| Crystal | Symmetry | Case | Method | Remark | Result | lab value |
|---|---|---|---|---|---|---|
| Ga4N3Cl3 | - | two-dimensional structure, uniaxial strain of +2% parallel to the shortest primitive vector, no Poisson relaxation | LDA | doubtful | ionization potential (IP) 6.8 eV | - |
| Ag11CuSn4 | Fmm2, #42 | -3% (010) biaxial strain | PBE | - | electronic DOS in a window of about ±0.4 eV centered on the Fermi energy 0.265 states/eV per atom; average in-plane stress (tensile positive) -3.031 GPa | - |
| ordered GaSe0.5S0.5 | R3m, #160 | - | SCAN | doubtful: it includes the strain energy of another functional's geometry | heat of formation -0.7 eV atom⁻¹ | - |
| ordered Sc0.6In0.4N | I4/mmm, #139 | - | HSE06+D3(BJ)-ATM | - | calculated band gap 1.4 eV | - |
| Y10MnCd3 | P63/mmc | - | PBE | - | total magnetic moment per atom 0.0 μB/atom | - |
| In3Se2S | Cm, #8 | - | PBE+D3(BJ) | - | mean atomic volume 28 A^3/atom | - |
| Fe2PtPdNi4 | Pmmm, #47 | - | PET-OMat-S (machine-learned potential) | - | heat of formation -0.1 eV atom⁻¹ | - |
| Sr3ZrTiRuO9 | P3m1, #156 | -1.6% [0001] uniaxial strain | r²SCAN | - | total magnetic moment per atom 0.1 μB/atom | - |
| ordered Zr0.25Ti0.75O2 | C222, #21 | - | PBE | - | mean atomic volume 12 A^3/atom | - |
| ordered ZnS0.5Se0.5 | R-3m, #166 | - | PBEsol | - | electronic DOS in a window of about ±0.2 eV centered on the Fermi energy 0.261 states/eV per atom; avg. Fermi velocity vF 3.928 10⁵ m/s; G_VRH 43.07 GPa; VRH Young's modulus 111.5 GPa; elastic modulus C11 145.5 GPa; elastic modulus C12 66.31 GPa | - |
| Ti3SiSe8 | C2/m | -2.4% biaxial strain in the (100) plane | PBEsol | - | unit cell dimension a 11.32 angstrom; b lattice parameter 6.959 angstrom; c-axis lattice parameter 6.114 angstrom; theoretical density 5.542 g/cm^3; mean nearest-neighbour (NN) spacing 2.462 angstrom; shortest center-to-vertex distance in the Ti coordination polyhedron 2.455 angstrom | - |
| ZnSe | - | - | LDA | without LO-TO splitting | highest optical phonon frequency at Γ 221 1/cm | highest zone-centre phonon 205 cm⁻¹ (zinc blende, powder, 300 K, Raman scattering) |